Calculated properties

Formula & Symmetry & Case & experiment & Theory & Remark & Result \\
\hline
rhombohedral ordered In0.5Ga2.5P2 & #160 & - & - & DFT (LDA) & - & ΔEf -0.27 eV per atom \\
orthorhombic Cd2BeO3 & #44 & - & - & MACE-MPA-0 (machine-learned potential) & - & softest optical mode frequency at q = 0 (negative if unstable) 69.41 cm^-1 \\
tetragonal Al5Ta3 & #123 & - & - & PET-OMAD-S (machine-learned potential) & - & K0 139 GPa \\
hexagonal tantalum diboride (TaB2) & #194 & - & TaB2 (AlB2 type, P6/mmm): density = 12.6 g/cm³ (X-ray) & DFT-PBE & - & ρ 11.40 g/cm3; average distance from each atom to its closest neighbor 1.961 Å; a 3.050 Å; c 14.65 Å; mean distance between the tantalum site and the 10 closest atoms 2.421 Å \\
orthorhombic AlGa5P3As3 & #25 & uniaxial [001] strain of +2%, laterally clamped & - & DFT-PBEsol & doubtful & effective mass of electrons 0.07 m_e \\
cubic SrRuO3 & Pm-3m & at 5 GPa & SrRuO3 (Pnma) at ambient pressure: saturation moment per atom = 0.32 μB & DFT-PBE & doubtful & magnetization M 0.28 μB per atom \\
rock-salt InN & Fm-3m & +0.75% uniaxial strain along [001] & InN (F-43m): highest zone-centre phonon = 457 cm⁻¹ (film, Raman scattering) & DFT (LDA) & without LO-TO splitting & highest-frequency Γ mode without LO–TO splitting 288 cm^-1 \\
GaSe & - & sheet & - & PET-OMat-S (machine-learned potential) & - & average in-plane Young's modulus of the sheet 63.46 N/m \\
tetragonal copper(II) selenide (CuSe) & #129 & - & - & PBE+D3(BJ) & - & mean density of states in a window of roughly ±0.2 eV centred on EF 0.680 states/eV per atom; mean Fermi speed 4.742 10⁵ m/s \\
cubic strontium zinc tungstate (Sr2ZnWO6) & #225 & under an applied pressure of 2 GPa & - & GLLB-SC & doubtful & effective mass of electrons 2.15 m_e \\
hexagonal Si3P4 & #176 & - & - & DFT-PBE & - & ρ 2.268 g/cm3; average distance from each atom to its closest neighbor 2.255 Å; a 9.780 Å; c 3.679 Å; mean distance between the phosphorus site and the 3 closest atoms 2.259 Å \\
SrYCoO4 & Cmmm & Amm2 order with 67% unlike pairs & - & DFT-PBEsol & - & ΔE relative to the I4mm configuration 16.86 meV per atom \\